Crystal & Symmetry & Case & measured & Theory & Remark & Result \\
\hline
Zn5Ge3O8 & Cm & - & - & rev-vdW-DF2 & - & mean distance from the Zn site to its 4 nearest neighbours 2.068 Å \\
MnFeGaO$_4$ & Imma & - & - & PBE+U & - & volume 11.4 Å³/atom \\
W$_3$SO$_{12}$ & P4mm & at 4 GPa & - & PET-OMat-S (machine-learned potential) & - & volume 13.2 Å³/atom \\
IrPt$_2$Ni$_2$Si$_4$ & P3m1 & - & - & MACE-MPA-0 (machine-learned potential) & - & elastic constant C11 171.0 GPa; elastic constant C12 145.6 GPa; elastic constant C13 102.1 GPa; elastic constant C33 204.0 GPa; elastic constant C44 -50.02 GPa \\
SbGaSe2Te & R3m & - & - & PBE+D3(BJ) & - & volume 25.6 Å³/atom \\
C15 ZrMo$_2$ & Fd$\bar{3}$m & - & - & EAM (force field) & without LO-TO splitting & top optical phonon 312 cm-1 \\
HfVS4 & - & sheet, -1.6% uniaxial strain in its plane, at right angles to a shortest lattice vector & - & MACE-MPA-0 (machine-learned potential) & - & energy relative to the unstrained cell 1.856 meV/atom; uniaxial stress, positive in tension -1.084 N/m \\
RuNiAl$_2$ & P4/mmm & +4.5% shear strain between [100] and [001] & - & DFT-PBE & - & mean distance to the nearest neighbour 2.518 Å; shortest distance from Al to its first shell of neighbours 2.513 Å; longest distance from Al to its first shell of neighbours 3.003 Å \\
InAlPAs & P3m1 & -2.4% biaxial strain in the (0001) plane, other dimensions held & - & HSE06@PBE & - & calculated band gap 1.41 eV \\
Mg$_3$InGaO$_6$ & R3m & - & - & MACE-MPA-0 (machine-learned potential) & - & energy of formation -2.38 eV/atom \\
KLaRuO$_4$ & I4mm & +4.5% biaxial strain in the (001) plane & - & SevenNet-0 (machine-learned potential) & - & energy relative to the unstrained cell 21.46 meV/atom; mean in-plane stress, positive in tension 4.747 GPa \\
CdZnSSe & P3m1 & -2.25% biaxial strain in the (0001) plane, other dimensions held & - & DFT (LDA) & - & energy relative to the unstrained cell 11.37 meV/atom; mean in-plane stress, positive in tension -3.575 GPa \\
GaAlO$_3$ & R$\bar{3}$c & - & - & DFT-PBE & - & energy of formation -2.33 eV/atom \\
Y$_2$ScAlO$_6$ & P$\bar{6}$m2 & - & - & DFT-PBE & - & volume 12.9 Å³/atom \\
PbBi$_2$SnO$_6$ & P4/mmm & - & - & DFT-PBEsol & - & energy of formation -0.90 eV/atom \\
SnSi$_3$C$_2$Ge$_2$ & Cm & -1% uniaxial strain along [001] & - & DFT-PBEsol & - & calculated band gap 0.00 eV \\
Sc3AlN4 & Cmmm & +1% uniaxial strain along [001] & - & DFT (LDA) & doubtful: the gap is so narrow that the bands may be crossed or inverted & calculated smallest direct gap 0.036 eV \\
RbScHf$_2$O$_6$ & Amm2 & at 7.5 GPa & - & DFT-PBE & doubtful & mean electron mass 1.93 m_e \\
Sr$_2$CaTi$_2$O$_7$ & I4mm & +0.75% shear strain between [001] and [110] & - & DFT-PBE & doubtful: the cells may differ in a second way, such as a distortion that only some of them made, so their differences needn't come from the stated change & hole mass (harmonic mean over directions) 1.374 m_e; energy relative to the unstrained cell -0.465 meV/atom; shear stress 0.158 GPa \\
anti-Ruddlesden-Popper Sr$_4$Sb$_2$O & - & - & - & SevenNet-l3i5+D3(BJ) (machine-learned potential) & - & volume 29.8 Å³/atom \\
ZrSiC$_2$ & R3m & - & - & HSE06@PBE & - & calculated band gap 1.83 eV \\
Mg$_2$SnSe$_6$O & - & ultrathin sheet & - & r2SCAN+D3(BJ) & doubtful & ionization energy 6.36 eV \\
β-tritin tetranitride & - & - & - & DFT (r2SCAN) & doubtful & hole mass (harmonic mean over directions) 2.652 m_e \\
rock salt magnesium monosulfide & - & - & volume = 17.61 Å³/atom (diffraction) & DFT (r2SCAN) & - & volume 17.6 Å³/atom \\